Calculated properties

compound; space group; case; functional; remark; result; experimental value
MnNiP2S6; C2; -; PBE0; -; calculated band gap 2.66 eV; -
Mo3SnTe8; Pmm2; -; rev-vdW-DF2; -; energy of formation -0.11 eV per atom; -
Li3Ni3O8Ru; R-3m; -; PBEsol; -; net moment 0.23 μB per atom; -
MoS2Se2V; -; isolated sheet; r2SCAN; -; density of states within about 0.2 eV of the Fermi level 0.457 states/eV per atom; -
AlGa2PSb2; P3m1; +2.25% (0001) biaxial strain, out-of-plane dimension fixed; PET-MAD-S 1.6 (machine-learned potential); -; "energy relative to the unstrained cell 10.47 meV/atom; mean in-plane stress, positive in tension 2.701 GPa"; -
CoPdSi4; R-3m; at p = 16 GPa; SevenNet-l3i5 (machine-learned potential); doubtful: it relaxed to a cell whose proportions differ from the given one's by over 8%; volume 13.1 Å³ per atom; -
La3C2I; P-3m1; -; PET-OMAD-S (machine-learned potential); -; "elastic constant C44 15.48 GPa; Poisson's ratio (Hill average) 0.381; longitudinal speed of sound in a polycrystal 3.883 km/s; transverse speed of sound in a polycrystal 1.701 km/s; elastic Debye temperature 197.3 K"; -
Al2C3Zr5; R-3m; -; PBEsol; -; "density of states within about 0.2 eV of the Fermi level 0.288 states/eV per atom; shear modulus (Hill average) 105.0 GPa; Young's modulus (Hill average) 253.2 GPa; elastic constant C11 302.4 GPa; elastic constant C12 75.24 GPa; elastic constant C13 72.88 GPa"; -
BGa4InN6; P3m1; -; MACE-MPA-0 (machine-learned potential); -; energy of formation -0.30 eV per atom; -
HfN6Ti2Zr3; Cm; -; PBEsol; -; "lattice constant a 10.39 Å; lattice constant b 3.144 Å; lattice constant c 8.887 Å; density 7.986 g/cm³; mean distance to the nearest neighbour 2.180 Å; β of the conventional cell 115.2 °"; -
willemite-II N4Si3; -; +2% equibiaxial strain in (001); PBE; -; volume 9.9 Å³ per atom; unstrained N4Si3 (P63/m): volume 10.42 Å³/atom (diffraction)
Ge2SbTe5Y; P3m1; at p = 4 GPa; rev-vdW-DF2; -; hole mass (harmonic mean over directions) 0.072 m_e; -
Ag3Ni3Sn2; Pmm2; +1% equibiaxial strain in (010); PBEsol; -; volume 15.4 Å³ per atom; -
ZrSiO4; F-43m; -1.5% biaxial strain in the (110) plane; r2SCAN; -; volume 23.1 Å³ per atom; unstrained ZrSiO4 (I41/amd): volume 10.99 Å³/atom (diffraction)
O6Pb2TiZr; P4mm; -; CHGNet 0.3.0 (machine-learned potential); -; volume 14.6 Å³ per atom; -
Cd5SSe4; R3m; +1% equibiaxial strain in (001); PBE; -; hole mass (harmonic mean over directions) 0.181 m_e; -